Compound; Symmetry; System; experimental value; Theory; Remark; Result
orthorhombic Ba2SrHf3O9; Cmmm, orthorhombic; -; -; DFT-PBE; doubtful: it includes the strain energy of another functional's geometry; energy of formation -3.4 eV per atom
tetragonal PbAl2HfO6; P4/mmm, tetragonal; -; -; PET-OMat-S+D3(BJ) (machine-learned potential); -; volume 10 Å³ per atom
antifluorite K2ReCl6; Fm-3m, cubic; -; volume = 26.64 Å³/atom (diffraction); PET-OMat-S (machine-learned potential); not the ground state; volume 28 Å³ per atom
orthorhombic GeZnO2; Pmma, orthorhombic; -; -; rev-vdW-DF2; -; energy of formation -1.1 eV per atom
rhombohedral MnSnO3; R3c, rhombohedral; +2% biaxial strain in the (0001) plane; -; DFT-PBEsol; doubtful; density of states within about 0.2 eV of the Fermi level 0.083 states/eV per atom
monoclinic Pb5Zr3Ti2O15; Cm, monoclinic; +2% uniaxial strain along [100]; -; PBE0; -; computed band gap 4.4 eV
SnC; P63mc; -2.4% uniaxial strain along [1-100], other dimensions held; -; HSE06@PBE; -; computed smallest direct gap 1.726 eV
cubic BaBi3; Pm-3m, cubic; -; -; LDA (VWN); -; "density of states within about 0.2 eV of the Fermi level 0.559 states/eV per atom; mean Fermi velocity 8.160 10⁵ m/s"